We ran MACE-MPA-0 (machine-learned potential) on AsTi$_{2}$ (#129) (remark: without LO-TO splitting) and found that its ω$_{max}$(Γ) is 295 cm-1.

We ran PET-MAD-S 1.6 (machine-learned potential) on Sc3As2S (Immm) and found that its E$_{form}$ is -1.80 eV per atom.

Experiment gives unstrained As2Te3 (C2/m) a band gap of 1.0 eV (298 K). We ran HSE06+D3(BJ) on rhombohedral As$_{2}$Te$_{3}$ (ε$_{biax}$ = -0.8% in the (0001) plane) and found that its theoretical smallest valence-to-conduction band gap at the same k-point is 0.317 eV, its strain energy per atom is 1.106 meV/atom and its average in-plane stress (tensile positive) is -0.862 GPa.

When Al$_{2}$Nb$_{3}$TiW$_{2}$ (#107) is calculated with rMS-RPBEl, the E$_{form}$ is -0.18 eV per atom.

When Rb2Na2HfS4 (C222) is calculated with HISS+SOC (remark: without LO-TO splitting), the ω$_{max}$(Γ) is 388 cm-1.

In experiments on AgCNO (R-3) at ambient pressure, the volume is 16.27 Å³/atom (diffraction). We ran HSE06 hybrid DFT on rhombohedral silver fulminate (AgCNO) (under an applied pressure of 12 GPa) and found that its volume is 12.8 A^3/atom.

We ran GGA-PBEsol on Mg2SnGeO6 (C2/m) (remark: doubtful) and found that its hole effective mass (harmonic mean over directions) is 1.955 m0.

When Al$_{3}$PtSr (#107) is calculated with r2SCAN meta-GGA, the volume is 20.7 A^3/atom.